Simulation summary

With r2SCAN, we obtain for Hg4SSeTe2 (No. 156) (+0.8% [0001] uniaxial strain) an average lateral strain of -0.242 %.

Calculations on SrZrPd2Bi2 (No. 160) with PET-OMat-S (machine-learned potential) yield a formation enthalpy of -0.65 eV atom⁻¹.

With MACE-MPA-0 (machine-learned potential), we obtain for Sc2MgCdAl2O8 (No. 6) a VRH shear modulus G of 54.60 GPa, a Young's modulus (Voigt–Reuss–Hill average) of 146.8 GPa, a ν_VRH of 0.344, a speed of sound (longitudinal, polycrystalline) of 7.421 km/s, a polycrystalline shear wave velocity of 3.617 km/s and a θ_D^el of 534.2 K.

With HSE06, we obtain for LiHTa2O6 (No. 146) (1.5 GPa) a calculated E_gap of 4.82 eV.

Calculations on zirconium(III) nitride (ZrN) (No. 187) with SCAN yield a density of electronic states g(E) within roughly 0.2 eV on either side of the Fermi level of 0.723 states/eV per atom.

With TPSS, we obtain for Co3NiSn2 (Amm2) a net magnetization of 0.46 μB per atom.

With rev-vdW-DF2, we obtain for Ge2SiC (No. 187) (2 GPa) a V/N of 18.0 A^3/atom.

With optB86b-vdW, we obtain for TaMoS2Te2 (No. 187) a density of electronic states g(E) within roughly 0.2 eV on either side of the Fermi level of 0.590 states/eV per atom.

With vdW-DF-cx, we obtain for fluorite-type cobalt disilicide (remark: without LO-TO splitting) a highest Γ-point phonon frequency of 352 cm^-1.

Calculations on h-tungstia (No. 191) (+3% [1-100] uniaxial strain, lateral dimensions fixed) with PBEsol yield a mean NN distance of 1.916 angstrom, a d_min(O–first shell) of 1.904 angstrom and a maximum distance from O to its first-shell neighbors of 1.942 angstrom.

With PW91, we obtain for sodium bismuth disulfide (NaBiS2) (No. 166) ((0001) in-plane biaxial strain of -0.8%) an effective mass of electrons of 0.25 mₑ.

Calculations on CuAu-I-type PtMn with PBEsol (remark: not the ground state) yield a V/N of 14.5 A^3/atom. Experimentally, it has a volume of 14.66 Å³/atom (diffraction).

With r2SCAN, we obtain for ScInN2 (P3m1) (-1.5% biaxial strain in the (0001) plane) a V/N of 14.7 A^3/atom.

Calculations on RuPtInSb (No. 8) ((001) in-plane biaxial strain of -1.2%) with r2SCAN yield a density of electronic states g(E) within roughly 0.2 eV on either side of the Fermi level of 0.407 states/eV per atom, a strain energy per atom of 4.505 meV atom⁻¹ and a mean in-plane stress (negative in compression) of -3.161 GPa.

With PBEsol, we obtain for In2Ga4P5As (No. 8) a unit-cell edge length a of 20.62 angstrom, a lattice constant b of 3.952 angstrom, a c lattice constant of 6.533 angstrom, a mass per unit volume of 4.606 g/cm^3, a mean NN distance of 2.397 angstrom and a ∠(a, c) of the conventional cell of 90.02 deg.

Calculations on WMoN2 (No. 156) with r2SCAN yield a formation enthalpy of -0.17 eV atom⁻¹.

Calculations on K4LiInF8 (No. 12) with PBE+D4 yield a calculated E_gap of 3.91 eV.

Calculations on In2GaPAs2 (No. 8) with PBEsol yield a formation enthalpy of -0.23 eV atom⁻¹.

Calculations on cubic hafnium(IV) oxide (9 GPa) with r2SCAN yield an effective mass of electrons of 0.83 mₑ.

Calculations on Ni2MnHg (No. 225) with r2SCAN yield a frequency of the lowest Γ-point optical mode (negative values denote imaginary frequencies) of 163.8 cm^-1.

Calculations on TlInI2 (P4/mmm) with MACE-MPA-0 (machine-learned potential) yield a V/N of 39.2 A^3/atom.

With PET-OMat-S (machine-learned potential), we obtain for alpha-elemental tin a VRH shear modulus G of 17.57 GPa, a Young's modulus (Voigt–Reuss–Hill average) of 44.93 GPa, a stiffness matrix element C11 of 48.68 GPa, a stiffness matrix element C12 of 26.44 GPa, a stiffness matrix element C44 of 23.87 GPa and a ν_VRH of 0.279. Experimentally, it has a C11 of 69 GPa (semiconducting form), a C12 of 29.3 GPa (gray tin, 300 K) and a C44 of 36.2 GPa (gray tin). Experimentally, Sn (I41/amd) has a shear modulus of 18.4 GPa (cast), a Young's modulus of 44.3 GPa (298 K, commercially pure) and a Poisson's ratio of 0.36.

Calculations on Ge3Si7 (No. 160) ((010) in-plane biaxial strain of +0.8%) with GFN1-xTB (tight binding) yield a V/N of 22.8 A^3/atom.

Calculations on Mo2NbN3 (P-6) (+1.5% uniaxial strain along [0001]) with MACE-MPA-0 (machine-learned potential) yield a V/N of 11.1 A^3/atom.

Calculations on 1T-TiSSe (No. 156) with optB88-vdW yield a formation enthalpy of -1.39 eV atom⁻¹.

Calculations on AlNO4 (No. 82) with HSE06@PBE yield a calculated min. direct gap of 8.677 eV.

Calculations on Au2CuInSn4 (No. 10) (+1.5% [100] uniaxial strain) with optB86b-vdW yield a density of electronic states g(E) within roughly 0.2 eV on either side of the Fermi level of 0.431 states/eV per atom.

Calculations on NiRu (No. 166) with PBE yield a V/N of 12.6 A^3/atom.

With HSE06@PBE, we obtain for PbHfS3 (No. 62) (-1% [010] uniaxial strain) a calculated min. direct gap of 2.374 eV.

With PET-MAD-S 1.6 (machine-learned potential), we obtain for Ag2CuGe (No. 156) (5 GPa) a V/N of 15.3 A^3/atom.

With HSE06@PBE, we obtain for HfZrO4 (Cmmm) (+1% uniaxial strain along [100]) a calculated E_gap of 5.59 eV.

Calculations on SrNbO3 (No. 140) (using the SrRuO3 cell parameters) with PBEsol yield a density of electronic states g(E) within roughly 0.2 eV on either side of the Fermi level of 0.218 states/eV per atom.